DFT results

[r²SCANh] TlGaO2 in P4_12_12: theoretical smallest direct gap = 3.70 eV, theoretical band gap with SOC = 3.36 eV, ρ = 7.75 g/cm3, signed distance to the hull of all other phases (positive above) = 27 meV/atom
[HSE06 hybrid DFT] rhombohedral perovskite CsGeCl3: theoretical smallest direct gap = 2.43 eV
[HSE06+D3] PdCO3 in P21/m: theoretical smallest direct gap = 1.98 eV, ρ = 4.67 g/cm3
[HSE06 hybrid DFT] Li2ZnGaAlS5 in C2: theoretical smallest direct gap = 4.24 eV
[r2SCAN meta-GGA] CaY3BiSi3O13 in P-3: theoretical smallest direct gap = 4.63 eV
[HSE06 hybrid DFT] AuGaO2 in I-4m2: theoretical smallest direct gap = 3.57 eV, theoretical band gap with SOC = 1.05 eV
[HSE06 hybrid DFT] Ta2Co2GaAs in I-42d: theoretical smallest direct gap = 1.37 eV
[HSE06 hybrid DFT] PoO(TeO3) in Pca2_1: theoretical smallest direct gap = 3.16 eV
[HSE06 hybrid DFT] InAlTeO6 in P-31c: theoretical smallest direct gap = 4.15 eV, theoretical band gap with SOC = 4.02 eV
[r2SCAN meta-GGA] CsLuO2 in R-3m: theoretical smallest direct gap = 3.03 eV
[HSE06 hybrid DFT] La3CuO3Se2 in P4/nmm: theoretical smallest direct gap = 2.73 eV, theoretical band gap with SOC = 2.64 eV
[HSE06 hybrid DFT] GaAlS3 in Cmc2_1: theoretical smallest direct gap = 3.65 eV
[HSE06 hybrid DFT] Sr2HfO4 in Pbca: theoretical smallest direct gap = 5.74 eV
[HSE06 hybrid DFT] Hf3SnO2(AsO4)4 in Cm: theoretical smallest direct gap = 4.96 eV, theoretical band gap with SOC = 4.85 eV
[r2SCAN meta-GGA] LiSr3AlSb2Se2 in P2/m: theoretical smallest direct gap = 0.96 eV
[HSE06 hybrid DFT] Rb3Bi2(PO4)3 in C2/c: theoretical smallest direct gap = 5.25 eV, theoretical band gap with SOC = 4.41 eV
[HSE06 hybrid DFT] MgTa2O6 in P312: theoretical smallest direct gap = 4.97 eV, theoretical band gap with SOC = 4.94 eV, ρ = 7.67 g/cm3, signed distance to the hull of all other phases (positive above) = 51 meV/atom; vs observed: MgTa2O6 (P42/mnm): band gap 4.28 eV (absorption edge in optical transmission), optical gap 4.28 eV (at an unstated temperature, from the absorption edge in transmission, on a single crystal)
[HSE06 hybrid DFT] TlIn3P4 in I-42m: theoretical smallest direct gap = 0.93 eV, theoretical band gap with SOC = 0.89 eV
[r2SCAN meta-GGA] Ba8Cd8O15(O2) in P1, no spin: theoretical smallest direct gap = 1.60 eV
[HSE06 hybrid DFT] Mg3BN3 in P4/mmm: theoretical smallest direct gap = 1.54 eV
[HSE06 hybrid DFT] Bi2O3 in Pbcn: theoretical smallest direct gap = 3.09 eV; vs observed: Bi2O3 (β, tetragonal, P-421c): band gap 2.58 eV
[HSE06 hybrid DFT] Ac2O2Te in I4/mmm: theoretical smallest direct gap = 3.08 eV, theoretical band gap with SOC = 2.64 eV
[r²SCANh] Mg3Sb2 in P-3m1: theoretical smallest direct gap = 2.16 eV, theoretical band gap with SOC = 0.83 eV, ρ = 4.03 g/cm3, signed distance to the hull of all other phases (positive above) = 21 meV/atom; vs observed: band gap 0.82 eV (hexagonal), density 4 g/cm³ (hexagonal)
[HSE06 hybrid DFT] CsAlAs2Se5 in P1: theoretical smallest direct gap = 2.73 eV, theoretical band gap with SOC = 2.47 eV